Simulation summary

Formula & Space group & Case & Theory & Result & experimental value \\
\hline
MgAg$_2$SiS$_4$ & I-4 & +4.5% biaxial strain in the (001) plane & PBEsol & length of lattice vector a 5.858 Å; lattice constant c 10.00 Å; density ρ 3.835 g/cm3; mean nearest-neighbor separation 2.289 Å; shortest Mg–neighbor distance in the first coordination shell 2.451 Å; longest Mg bond length in the first coordination shell 2.451 Å & - \\
PbNi$_2$TlF$_9$ & C2/c & - & PBE+U & length of lattice vector a 6.777 Å; b 13.70 Å; lattice constant c 7.851 Å; lattice angle β of the conventional cell 90.80 ° & - \\
ordered Ga$_{0.125}$Al$_{0.875}$As$_{0.5}$Sb$_{0.5}$ & Cm & +3% biaxial strain in the (100) plane & PBEsol & length of lattice vector a 28.08 Å; b 4.304 Å; lattice constant c 7.439 Å; density ρ 4.001 g/cm3; mean nearest-neighbor separation 2.548 Å; shortest As–neighbor distance in the first coordination shell 2.487 Å & - \\
ordered Hf$_{0.5}$Ti$_{0.5}$N & C2/m & +0.8% biaxial strain in the (001) plane & r2SCAN & length of lattice vector a 10.37 Å; b 3.131 Å; lattice constant c 5.385 Å; density ρ 9.814 g/cm3; mean nearest-neighbor separation 2.152 Å; shortest Ti–neighbor distance in the first coordination shell 2.133 Å & - \\
FePtNi$_6$ & Pmm2 & - & PBE & length of lattice vector a 4.140 Å; b 5.117 Å; lattice constant c 4.411 Å; density ρ 10.72 g/cm3; mean nearest-neighbor separation 2.511 Å; shortest Pt–neighbor distance in the first coordination shell 2.557 Å & - \\
ordered CoGe$_{0.5}$Si$_{0.5}$ & P2$_1$ & +1.5% uniaxial strain along [100] & r2SCAN & length of lattice vector a 4.544 Å; b 4.458 Å; lattice constant c 4.470 Å; density ρ 8.017 g/cm3; mean nearest-neighbor separation 2.319 Å; shortest Ge–neighbor distance in the first coordination shell 2.354 Å & - \\
Ba$_2$SnTiO$_6$ & Amm2 & +3% uniaxial strain along [010] & PBEsol & length of lattice vector a 7.989 Å; b 5.964 Å; lattice constant c 5.809 Å; density ρ 6.446 g/cm3; mean nearest-neighbor separation 2.125 Å; shortest Ba–neighbor distance in the first coordination shell 2.802 Å & - \\
ZrCo$_6$Ge$_6$ & P6/mmm & +3% biaxial strain in the (0001) plane & PBE & length of lattice vector a 5.219 Å; lattice constant c 7.647 Å; density ρ 8.106 g/cm3; mean nearest-neighbor separation 2.448 Å; shortest Co–neighbor distance in the first coordination shell 2.432 Å; longest Co bond length in the first coordination shell 2.699 Å & unstrained ZrCo6Ge6 (P6/mmm): a = 5.061, c = 7.808 Å (diffraction), density = 8.45 g/cm³ \\